When MnPdAl$_2$ (#123) is calculated with DFT (r2SCAN), the volume is 14.2 Å³ per atom.
We ran DFT (r2SCAN) on FeNi (#12) and found that its volume is 11.2 Å³ per atom. When FeNi (P4/mmm) is measured, the volume is 11.49 Å³/atom (diffraction).
When CaLaAg$_2$ (#225) is calculated with DFT (r2SCAN), the volume is 26.3 Å³ per atom.
We ran DFT (r2SCAN) on Ca$_2$GaSbO$_6$ (#14) and found that its volume is 11.4 Å³ per atom.
When VFe11Si4 (R-3m) is calculated with DFT (r2SCAN), the volume is 11.1 Å³ per atom.
When Ag$_7$Zn$_2$InSb$_2$ (#65) is calculated with DFT (r2SCAN), the volume is 19.2 Å³ per atom.
We ran DFT (r2SCAN) on La$_2$Ti$_3$O$_9$ (#197) and found that its volume is 13.3 Å³ per atom.
We ran DFT (r2SCAN) on Fe5Co4 (I4/mmm) and found that its volume is 11.4 Å³ per atom.
When WPt$_5$Zn$_4$ (#123) is calculated with DFT (r2SCAN), the volume is 14.4 Å³ per atom.
We ran DFT (r2SCAN) on Y$_6$SnGe$_2$S$_3$ (#12) and found that its volume is 24.3 Å³ per atom.
When Zr$_3$WMn$_8$ (#1) is calculated with DFT (r2SCAN), the volume is 15.7 Å³ per atom.
We ran DFT (r2SCAN) on VCo$_2$Ni (#166) and found that its volume is 10.9 Å³ per atom.
When SrLa2Co3O9 (P1) is calculated with r²SCAN+U, the volume is 11.4 Å³ per atom.
We ran DFT (r2SCAN) on WRh$_6$Pt$_2$ (#12) and found that its volume is 14.2 Å³ per atom.
We ran DFT (r2SCAN) on AcCuOsO$_6$ (#1) and found that its volume is 13.8 Å³ per atom.
When Sc$_4$MgPdCu$_2$ (#166) is calculated with DFT (r2SCAN), the volume is 18.6 Å³ per atom.
We ran DFT (r2SCAN) on Mg8PdSi2 (C2/m) and found that its volume is 19.5 Å³ per atom.
When RhSbSe (#29) is calculated with DFT (r2SCAN), the volume is 20.1 Å³ per atom.
We ran r²SCAN+rVV10 on Fr$_4$Sb$_2$Se$_5$ (#8) and found that its volume is 44.5 Å³ per atom.
When ordered Ba$_{2.5}$Sr$_{0.5}$Bi$_2$ (#12) is calculated with r²SCAN+rVV10, the volume is 45.3 Å³ per atom.
When Ce$_3$ONSe$_2$ (#12) is calculated with DFT (r2SCAN), the volume is 22.8 Å³ per atom.
When V$_4$CrRh (#65) is calculated with DFT (r2SCAN), the volume is 13.0 Å³ per atom.
We ran DFT (r2SCAN) on WMo$_2$Mn$_5$B$_2$ (#127) and found that its volume is 11.7 Å³ per atom.
When LiRhF$_5$ (#15) is calculated with DFT (r2SCAN), the volume is 12.5 Å³ per atom.